Ga₄PAs₂Sb (#82), -1% [110] uniaxial strain by LC-ωPBE => frequency of the lowest Γ-point optical mode (negative values denote imaginary frequencies) 90.24 cm-1
Ta₂ZrVN₄ (#99) by vdW-DF-cx (remark: not the ground state; doubtful: it includes the strain energy of another functional's geometry) => enthalpy of formation -1.3 eV per atom
NiCrF₆ (#148) by DFT-PBEsol (remark: not the ground state) => crystal density 4.062 g/cm³, average nearest-neighbor distance 1.852 Å, cell length c 13.12 Å, avg. NN distance at the Ni site (6 neighbors) 1.952 Å
NiPd₄Bi (#12) by DFT-r2SCAN => lattice constant a 4.856 Å, length of lattice vector b 8.594 Å, cell length c 4.780 Å, crystal density 12.21 g/cm³, average nearest-neighbor distance 2.775 Å, average distance from Ni to its 12 nearest neighbors 2.804 Å
Rb2Ca2SbBi (P4mm), +3% uniaxial strain along [100], other dimensions held by DFT-PBEsol (remark: doubtful) => average high-frequency dielectric constant 6.677, long-wavelength refractive index n∞ averaged over polarisation directions 2.584
MgHgZn₂Se₄ (#156) by AM05 => cell volume per atom 25 Å^3/atom
Fr₂MoOI₅ (#107), uniaxially strained by -4.5% along [110], zero transverse strain by DFT-HSE06 (remark: not the ground state) => computed band gap Eg 1.6 eV
MgNi₂In (#194) by HSE03 (remark: doubtful) => electronic density of states near the Fermi level (within about 0.2 eV) 0.512 states/eV per atom
WMoGa (#107) by DFT-PBEsol => θD^el 372.9 K
Cs₄BeSb₂ (#166) by DFT-PBEsol => enthalpy of formation -0.4 eV per atom
MgLaNiSi₂ (#119) by DFT-r2SCAN => enthalpy of formation -0.6 eV per atom
ZrSn2O6 (P-31m) by DFT-PBEsol => cell volume per atom 12 Å^3/atom
Ta₂ZnGa₃ (#166) by PET-MAD-S 1.6 (machine-learned potential) => enthalpy of formation -0.2 eV per atom
Zn₃S₂Te (#119) by DFT-PBEsol => modulus of rigidity (Hill average) 29.24 GPa, Young's modulus E in the Hill approximation 76.59 GPa, C11 116.9 GPa, C12 32.22 GPa, C13 54.39 GPa
Ti4PAsBiSb (P2/m), -3% biaxial strain in the (001) plane by MACE-MPA-0 (machine-learned potential) => cell volume per atom 18 Å^3/atom
PdSnSb₂ (#65) by DFT (LDA) (remark: without LO-TO splitting) => highest Γ-point phonon frequency 190 cm-1
Sr₂Sn (#225) by DFT-PBEsol => cell volume per atom 41 Å^3/atom [lab value: Sr2Sn (Pnma): volume 37.94 Å³/atom (diffraction)]
boron nitride (BN) (#194), initialized in the NiAs-type phase by DFT (LDA) => cell volume per atom 5 Å^3/atom [lab value: BN (F-43m): volume 5.91 Å³/atom (diffraction)]
MgGa₂SeS₂Te (#1) by DFT-PBEsol => compression modulus 37 GPa
HfPdNi2Ge2 (P4mm), +1% biaxial strain in the (001) plane by DFT-HSE06 => electronic density of states near the Fermi level (within about 0.2 eV) 0.665 states/eV per atom
KSrIrH₆ (#216) by DFT-PBEsol => enthalpy of formation -0.6 eV per atom
half-Heusler TaRhSn by GW (G0W0@r2SCAN) => computed band gap Eg 1.4 eV
ZrPb₂ (#63) by DFT-HSE06 => frequency of the lowest Γ-point optical mode (negative values denote imaginary frequencies) 44.38 cm-1
MgAl₂Ge₂ (#164) by rev-vdW-DF2 => computed band gap Eg 0.0 eV